Calculated properties

Compound  Space group  System  measured  Functional  Remark  Enthalpy of formation [eV per atom]
HfTiMo2Si4  C2/m  -  -  PET-OMAD-S (machine-learned potential)  -  -0.42
Ni₃PdGeSi  P2₁/m  -  -  GGA-PBE  -  -0.41
W₂GaCuO₈  P2  -  -  GGA-PBE  doubtful: it includes the strain energy of another functional's geometry  -1.86
hafnium oxide  Pca2₁  -  HfO2 (phase not stated): formation enthalpy = -1147.7 kJ/mol  r²SCAN  -  -3.91
AlIn3N4  P3m1  -  -  PET-MAD-S 1.6 (machine-learned potential)  -  -0.42
TiS3  P21/m  sheet, 1 layer  -  PBE+D3(BJ)  -  -1.08
ordered WSe₁.₅Te₀.₅  Pmn2₁  freestanding sheet, 1 layer  -  rev-vdW-DF2  -  -0.34
SnCu₃  Pmmn  -  formation enthalpy = -32.8 kJ/mol (orthorhombic Cu3Ti type)  GGA-PBE  -  0.01
Si3Ge2Sn  Imm2  -  -  GGA-PBE  doubtful: it includes the strain energy of another functional's geometry  0.12
Cr3Si-type triniobium aluminide  -  -  formation enthalpy = -77 kJ/mol (powder, 298 K, Knudsen effusion vapour pressure)  GGA-PBEsol  -  -0.19
CuAlSSe  Cc  -  -  GGA-PBE  -  -0.72
AlGaNAs  P3m1  -  -  PET-OMat-S (machine-learned potential)  -  -0.26
MoTaAs₂I₂  Cm  freestanding sheet, 1 layer  -  PBE+D3(BJ)  -  0.02
LaPd5  P6/mmm  -  -  PET-OMat-S (machine-learned potential)  -  -0.58
BiSbBr₆  R3  -  -  optB88-vdW  -  -0.98
NiSi₂P₃  Imm2  -  -  r²SCAN  doubtful: it includes the strain energy of another functional's geometry  -0.32